First-principles data

Q: What does r²SCANh give for PdHg7Ag16Ge8S32 [P1]?
A: The atomic volume is 22.9 Å³/atom.

Task: estimate the r²SCAN result for ZnIr [P-6m2].
Answer: atomic volume 13.8 Å³/atom

Q: What does r²SCAN give for Hf2ReCo [Fm-3m]?
A: The atomic volume is 16.7 Å³/atom.

Task: estimate the r²SCAN+rVV10 result for β-Zn2BaAs2.
Answer: atomic volume 22.6 Å³/atom
As measured, Zn2BaAs2 (Pnma) has a volume of 23.19 Å³/atom (diffraction).

Task: estimate the r²SCAN+rVV10 result for Sn6MgLi2B16N16Se14 [P3].
Answer: atomic volume 16.1 Å³/atom

Q: What does SCAN give for Al27BeC20As [Cm]?
A: The atomic volume is 11.6 Å³/atom.

Q: What does r²SCAN give for Sc2WO6 [P-31m]?
A: The atomic volume is 11.3 Å³/atom.

Q: What does r²SCAN give for Ta3Bi2Cs3O12 [C2/m]?
A: The atomic volume is 20.3 Å³/atom.

Task: estimate the r²SCAN result for V3B7 [R-3m] (spin polarisation off).
Answer: atomic volume 7.8 Å³/atom

Q: What does r²SCAN+rVV10 give for Au2PdRb2 [Cmce]?
A: The atomic volume is 27.5 Å³/atom.

Task: estimate the r²SCAN result for Ti2AlN3 [P4/nmm].
Answer: atomic volume 9.1 Å³/atom

Q: What does r²SCAN give for ReMoMnSr2TlO12 [C2/c]?
A: The atomic volume is 15.4 Å³/atom.